First-principles data

When Zr2VCo2Cu in C2/m is calculated with LAK (remark: doubtful: it includes the strain energy of another functional's geometry), the formation energy referenced to the R-3m phases of Zr2VCo3 and Zr2VCu3 is 55.13 meV/atom.
We ran hybrid DFT (HSE06) on the (0 0 1) facet of CrRu3 in Pmmn (13.8 Å film) and found that its D(E) averaged from about 0.2 eV below to about 0.2 eV above EF is 0.681 states/eV per atom.
We ran HSE12 on the (100) surface of CoNi2Zn in I4/mmm (7.1 Å film) (remark: doubtful: the cells may be in different spin or electronic states, so their differences needn't come from the stated change) and found that its magnetization M is 0.90 μB/atom.
We ran DFT (r2SCAN) on the (101) surface of Ru2ZnAl3 in P4/mmm (8.7 Å film) and found that its D(E) averaged from about 0.2 eV below to about 0.2 eV above EF is 0.358 states/eV per atom.
We ran hybrid DFT (HSE06) on the point defect Co(Cu) in η-carbide-type Ti4Cu2O (1 in 8) and found that its D(E) averaged from about 0.4 eV below to about 0.4 eV above EF is 0.326 states/eV per atom, its spin polarization P close to the Fermi level is -11.05 %, its total spin moment ms of the cell is 10.59 μ_B and its highest spin moment of any atom is 1.735 μ_B.
When the point defect Ge(i) (q = 0) in Ba2Ag4SnGe3 in P-4m2 (30-atom cell) is calculated with DFT (r2SCAN), the maximum host-atom displacement is 1.463 angstrom.
When a neutral Te vacancy in Hf3S2SeTe3 in P31m (27-atom cell, from the pure elements) is calculated with PET-OMAD-S+D3(BJ) (machine-learned potential), the formation energy E_f is 2.64 eV.
When the point defect Ga(Se) (q = 0) (site 2 of 4) in Ga8TeSe4S3 in P3m1 (48-atom cell) is calculated with rVV10 (remark: doubtful: the moment doesn't fit the electron count, so bands are partly filled on this k-mesh), the total spin moment ms of the cell is 0.636 μ_B and the highest spin moment of any atom is 0.086 μ_B.
We ran r2SCAN+D3(BJ)-ATM on the (0001) facet of Sc6Sn2O in P-3m1 (5.1 Å film) and found that its workfunction is 3.78 eV.
We ran PET-OMat-S (machine-learned potential) on MnAl2Ge in Cmcm (remark: without LO-TO splitting) and found that its highest optical phonon frequency at Γ is 351 cm^-1.
When the (0 0 1) facet of Y5Bi4S in I4/m (9.2 Å film) is calculated with HSE03 (remark: doubtful: it includes the strain energy of another functional's geometry), the surface formation energy is 0.48 J/m².
We ran HISS on the (0 1 0) facet of Mg2CdO3 in Cc (5.0 Å film) and found that its computed VBM–CBM gap is 3.99 eV.
We ran PBEsol+D3(BJ)-ATM on a (110)-oriented film of La3Ag2Zn (about 11 Å thick ({110} on the underlying cubic axes), with Y for the outermost La) and found that its workfunction is 3.32 eV.
When a neutral F vacancy in AgVF6 in R-3 (32-atom cell) is calculated with r2SCAN+D3(BJ)-ATM, the total spin moment ms of the cell is 1 μ_B and the highest spin moment of any atom is 0.764 μ_B.
When Fe2CrCSn in P4/mmm is calculated with DFT (r2SCAN), the D(E) averaged from about 0.4 eV below to about 0.4 eV above EF is 0.663 states/eV per atom, the spin polarization P close to the Fermi level is -24.12 % and the highest spin moment of any atom is 2.215 μ_B.
When a sheet of Hf3TiS8 in R-3m (2 layers) is calculated with PET-OMat-S+D3(BJ) (machine-learned potential), the cleaving energy is 0.40 J/m².
When Cd4Hg3Te7 in C2 is calculated with hybrid DFT (HSE06), the computed largest energy gap near the Fermi level is 0.735 eV and the computed energy gap between occupied and unoccupied states is 0.735 eV.
We ran SCAN on NiSi in Pmmn and found that its D(E) averaged from about 0.4 eV below to about 0.4 eV above EF is 0.259 states/eV per atom.
We ran vdW-DF-cx on the point defect Y(La) (site 3 of 4) in La9InAl2 in P4/mmm (1 in 18) and found that its D(E) averaged from about 0.4 eV below to about 0.4 eV above EF is 1.249 states/eV per atom.
We ran HSEsol on the (100) surface of NaNpCO5 in Pmn21 (12.2 Å film) and found that its computed VBM–CBM gap is 0.86 eV.
When Sb4S2SeTe3 in Cm is calculated with HISS+SOC, the computed min. direct gap is 0.783 eV.
We ran SevenNet-0 (machine-learned potential) on the point defect Tl(i) (q = 0) in TlSbTeO6 in P312 (27-atom cell, from the pure elements) and found that its formation energy E_f is 0.06 eV.
When the point defect Cu(Sb) (q = 0) in AgCuSbS4 in Imma (28-atom cell, from the pure elements) is calculated with DFT (PBEsol), the formation energy E_f is 1.21 eV.
We ran DFT-LDA on MgCu4Bi in F-43m (remark: doubtful) and found that its D(E) averaged from about 0.4 eV below to about 0.4 eV above EF is 0.338 states/eV per atom.
When the point defect Ag(Na) in RbNaS in P4/nmm (1 in 8) is calculated with DFT (r2SCAN), the ΔE_sub is 1.60 eV.
Measurements on Al (fcc, Fm-3m) find a work function of 4.06 eV ((110) face). When the (1 1 0) facet of Al in I4/mmm (10.0 Å film) is calculated with AM05, the workfunction is 4.08 eV.
Experimentally, TiO2 (brookite, Pbca) has a mean surface energy of 1 J/m² (calorimetry). When the (0 1 0) facet of brookite TiO2 in Pbca (13.8 Å film) is calculated with DFT (r2SCAN), the surface formation energy is 1.17 J/m².
When the (0 1 0) facet of NaAlSe2 in C2/c (4.4 Å film) is calculated with hybrid DFT (HSE06), the ionisation energy is 6.43 eV.
When the (0 1 0) facet of Ba2Cu3O5 in Immm (7.9 Å film) is calculated with hybrid DFT (HSE06) (remark: doubtful: it includes the strain energy of another functional's geometry), the surface formation energy is 0.64 J/m².
When the (1 0 0) facet of Sc2Au2Zn3 in C2/m (4.4 Å film) is calculated with r2SCAN+rVV10, the D(E) averaged from about 0.2 eV below to about 0.2 eV above EF is 0.671 states/eV per atom.
We ran DFT (PBEsol) on the (11-20) facet of CsRbO in R3m (10.3 Å film) and found that its ionisation energy is 2.26 eV.
When Pb2PdCl6 in P21/c is calculated with HISS+SOC, the computed VBM–CBM gap is 3.57 eV.